Simulation summary

At the DFT-r2SCAN level, Ti4VGaTe2 [I4/mcm] shows a volume of 17.1 Å³/atom.
According to r²SCAN+rVV10, Pb5O4S [P4/nmm] has a volume of 21.5 Å³/atom.
At the DFT-r2SCAN level, Mg3SbN [P63/mmc] shows a volume of 17.1 Å³/atom.
At the DFT-r2SCAN level, K2HgTe2 [Ibam] shows a volume of 38.8 Å³/atom.
At the r²SCAN+rVV10 level, CdI2-type CoBr2 shows a volume of 24.2 Å³/atom.
At the DFT-r2SCAN level, CuRh2Se4 [Fd-3m] shows a volume of 19.5 Å³/atom.
At the DFT-HSE06 level, Cu2ThSe3 [Cmcm] shows a volume of 25.6 Å³/atom.
At the DFT-r2SCAN level, Na4Al3Si3O12(O2) [P1] shows a volume of 12.1 Å³/atom.
At the DFT-r2SCAN level, AgCo3CrS5 [R3m] shows a volume of 18.1 Å³/atom.
As measured, Al2Si4O11 (P-1) has a volume of 13.02 Å³/atom (diffraction). According to DFT-PBE, Al2Si4O11 [C2/m] has a volume of 14.9 Å³/atom.
According to DFT-r2SCAN, FeCoIr2 [Pmm2] has a volume of 13.0 Å³/atom.
At the DFT-r2SCAN level, ScVO3 [Pnma] shows a volume of 10.2 Å³/atom.
According to DFT-r2SCAN, Mo4CP3 [P6_3/mmc] has a volume of 13.6 Å³/atom.
At the DFT-r2SCAN level, Lu2MoO6 [C2/c] shows a volume of 12.2 Å³/atom.
According to DFT-PBE, Tl5Ag9Se6 [P312] has a volume of 25.4 Å³/atom.
According to DFT-r2SCAN, CaSnN2 [I-42d] has a volume of 15.8 Å³/atom.